Simulation summary

Q: What does revTPSS give for SnGeSeTe (R-3m) (R-3m order with 25% unlike pairs)?
A: The DOS within ~0.4 eV of E<sub>F</sub> is 0.083 states/eV per atom.

Task: estimate the r²SCAN result for Hf8Pt (I4/mmm).
Answer: DOS within ~0.2 eV of E<sub>F</sub> 1.357 states/eV per atom

Q: What does r2SCAN+rVV10 give for GeSe (Pmma, #51)?
A: The DOS within ~0.2 eV of E<sub>F</sub> is 0.080 states/eV per atom.

Task: estimate the GGA-PBEsol result for IrNi<sub>5</sub> (C2/m, #12) (-1.6% [001] uniaxial strain).
Answer: mean atomic volume 11 Å³/atom

Task: estimate the rev-vdW-DF2 result for ZrSe<sub>3</sub> (Cmcm, #63) (with the lattice vectors of TiSe<sub>3</sub>).
Answer: DOS within ~0.2 eV of E<sub>F</sub> 0.295 states/eV per atom

Q: What does HSE06+D3(BJ) give for Ta<sub>2</sub>Sn<sub>3</sub>Se<sub>10</sub> (P-3m1, #164)?
A: The DOS within ~0.4 eV of E<sub>F</sub> is 0.223 states/eV per atom.

Q: What does HSEsol give for Cd<sub>6</sub>S<sub>2</sub>SeTe<sub>3</sub> (Cm, #8) ((001) biaxial strain, ε = -1%)?
A: The calculated E<sub>g</sub> is 1.1 eV.

Task: estimate the r²SCAN result for α-cristobalite GeO<sub>2</sub>.
Answer: CBM effective mass 0.44 m_e

Task: estimate the MACE-MPA-0 (machine-learned potential) result for ZrNiGe (Pnma, #62) (+2% [010] uniaxial strain).
Answer: E(ε) − E(0) 2.171 meV/atom and applied uniaxial stress (σ > 0 for tension) 2.178 GPa

Task: estimate the SCAN result for ordered ZnGe<sub>0.5</sub>Si<sub>0.5</sub>N<sub>2</sub> (I-42m, #121).
Answer: CBM effective mass 0.26 m_e

Task: estimate the LC-ωPBE result for GeCl<sub>3</sub>F<sub>3</sub>Si (C2/m, #12) (external pressure of 2 GPa).
Answer: calculated min. direct gap 11.93 eV

Task: estimate the r²SCAN result for zinc-blende Si<sub>0.5</sub>Sn<sub>0.5</sub>.
Answer: mean atomic volume 27 Å³/atom

Q: What does MACE-MPA-0 (machine-learned potential) give for CsSnI2Br (Pmmm) (started as Pmmm)?
A: The E<sub>f</sub> is -1.2 eV/atom.

Q: What does HSE give for MgPt2 (Pnma)?
A: The calculated E<sub>g</sub> is 0.0 eV.

Q: What does HSE give for Ta<sub>3</sub>Pb (I-42m, #121)?
A: The DOS within ~0.4 eV of E<sub>F</sub> is 0.410 states/eV per atom.

Task: estimate the HSE result for Al4N2PAs (Cm) (on the lattice of Ga4N2PAs).
Answer: DOS within ~0.2 eV of E<sub>F</sub> 0.035 states/eV per atom

Q: What does MACE-MPA-0 (machine-learned potential) give for Ti<sub>2</sub>NbMoSi<sub>4</sub> (Pmmm, #47)?
A: The lowest zone-center optical phonon frequency (negative if imaginary) is -69.11 cm-1.

Task: estimate the PBEsol+SOC result for Rb<sub>3</sub>CrH<sub>6</sub> (Fm-3m, #225) (remark: doubtful).
Answer: CBM effective mass 0.67 m_e

Q: What does M06 give for bismuthinite (Bi<sub>2</sub>S<sub>3</sub>)?
A: The calculated E<sub>g</sub> is 2.8 eV.
In the lab, it shows a band gap of 1.3 eV (orthorhombic).

Q: What does r²SCAN give for MgScTi4Co6 (I4/mmm) (at 10 GPa)?
A: The magnetic moment is 0.3 μB/atom.

Task: estimate the rev-vdW-DF2 result for HfTiSe2Te2 (C2/m).
Answer: DOS within ~0.2 eV of E<sub>F</sub> 0.306 states/eV per atom

Q: What does PET-OMAD-S (machine-learned potential) give for ordered HgSe<sub>0.125</sub>Te<sub>0.875</sub> (Pmm2, #25)?
A: The mean atomic volume is 34 Å³/atom.

Task: estimate the MACE-MPA-0 (machine-learned potential) result for WTiSn<sub>2</sub>Se<sub>8</sub> (C2/m, #12) ((001) biaxial strain, ε = -0.5%).
Answer: mean atomic volume 26 Å³/atom

Q: What does r²SCAN give for La<sub>3</sub>Zr<sub>3</sub>Pd<sub>8</sub> (R3, #146)?
A: The DOS within ~0.4 eV of E<sub>F</sub> is 0.640 states/eV per atom.

Q: What does GGA-PBEsol give for Cu<sub>6</sub>InSn<sub>2</sub> (C2/m, #12)?
A: The mean radius of the first coordination shell around the copper site is 2.681 Å.

Task: estimate the GGA-PBEsol result for V<sub>3</sub>Cr<sub>3</sub>Ge<sub>2</sub> (R32, #155) (under biaxial strain of +1.6% in the (0001) plane, other dimensions fixed).
Answer: DOS within ~0.2 eV of E<sub>F</sub> 0.511 states/eV per atom, E(ε) − E(0) 10.06 meV/atom and mean in-plane stress σ<sub>∥</sub> (positive = tensile) 7.938 GPa

Task: estimate the OFR2 result for BaSn<sub>2</sub> (P6/mmm, #191).
Answer: E<sub>f</sub> -0.6 eV/atom

Task: estimate the GGA-PBEsol result for La<sub>3</sub>Ni<sub>4</sub>Ga<sub>2</sub> (C2/m, #12) ((100) biaxial strain, ε = -0.8%).
Answer: DOS within ~0.2 eV of E<sub>F</sub> 0.799 states/eV per atom, E(ε) − E(0) 0.843 meV/atom and mean in-plane stress σ<sub>∥</sub> (positive = tensile) -0.741 GPa

Task: estimate the r²SCAN result for ordered Mo<sub>0.25</sub>W<sub>0.75</sub>Rh<sub>2</sub> (P-1, #2).
Answer: E<sub>f</sub> -0.2 eV/atom

Q: What does GGA-PBEsol give for Y<sub>3</sub>Tl (Pm-3m, #221) (remark: without LO-TO splitting)?
A: The maximum zone-center phonon frequency (no LO-TO splitting) is 174 cm-1.

Task: estimate the B3LYP result for Mg<sub>2</sub>PbHg<sub>9</sub>S<sub>6</sub>Te<sub>6</sub> (Cm, #8).
Answer: calculated E<sub>g</sub> 0.4 eV

Task: estimate the MS0 result for YbAsO4 (I41/amd) (+3% uniaxial strain along [001], other dimensions held).
Answer: CBM effective mass 0.41 m_e